Calculated properties

## indium, slab cut parallel to the (0001) plane, thickness ~14 Å, Cu replacing the outermost In atoms
DFT-LDA results
remark: doubtful
average DOS within approximately ±0.2 eV of the Fermi level: 0.371 states/eV per atom

## Zn5SSe2Te2 in R3m
SevenNet-0+D3(BJ) (machine-learned potential) results
remark: without LO-TO splitting
highest-frequency Γ mode without LO–TO splitting: 276 cm^-1

## CsAgF3 in I4/mcm, tetragonal
PET-MAD-S 1.6 (machine-learned potential) results
remark: doubtful
V/N: 17 Å³ per atom
measured: volume 17.94 Å³/atom (diffraction)

## YScCl6 in R3, rhombohedral
GLLB-SC results
hole effective mass (harmonic mean over directions): 1.536 m_0

## scandium niobate in Cmc2_1, orthorhombic
DFT (PBE) results
remark: doubtful
m_e*: 1.55 m_0

## tetragonal SrTiO3 in I4/mcm
r2SCAN meta-GGA results
m_e*: 0.63 m_0
measured: electron mass 1.5 m_e (single crystal, quantum oscillations)

## Ta3GeSi5 in C2, monoclinic
PET-OMat-S (machine-learned potential) results
bulk modulus B: 175 GPa

## TaWN2 in P-6
rVV10 results
remark: doubtful: it includes the strain energy of another functional's geometry
ΔE_f: -0.6 eV per atom

## Ge5SiN8 in I-4, neutral N vacancy (next to 3 Ge), 28-atom cell, from the pure elements
AM05 results
remark: doubtful: it includes the strain energy of another functional's geometry
ΔE_f: 2.4 eV

## HfSn2S5Se in Cm, sheet, 1 layer
PBE+D3(BJ) results
ΔE_f: -0.8 eV per atom

## RbGaF4, (100) film, about 7 Å thick (on the ordered crystal's own axes), with H for the outermost F
HSE06@PBE results
computed direct gap E_g,dir: 8.043 eV

## 4H-gallium selenide, 2D sheet, 4-layer slab
HSE06@PBE results
computed direct gap E_g,dir: 1.985 eV
measured: GaSe (P63mc): band gap 3.0 eV (film, 2 layers, 77 K, scanning tunnelling spectroscopy)

## Li2AuCd in Fm-3m, cubic, point defect Ag_Cd, 1 of 8 replaced
PET-MAD-S 1.6 (machine-learned potential) results
ΔE_sub: 0.2 eV

## ordered Ge0.4Si0.6(001) in C2/m, monoclinic, slab thickness 16.0 Å, H-passivated
HSE06@PBE results
computed direct gap E_g,dir: 1.649 eV

## WReMoS6, 2D sheet
DFT-LDA results
remark: doubtful: it includes the strain energy of another functional's geometry
enthalpy of mixing from the two-dimensional end members WMo2S6 and WRe2S6 of the same structure type: 11.08 meV atom⁻¹

## LuF3 in P-3m1, (10-10) surface, 10.1 Å film
revPBE results
EA: 1.6 eV